Simulation summary

- rock-salt ZrP: LAK cell volume per atom 19 Å^3/atom; vs lab value: volume 18.30 Å³/atom (diffraction)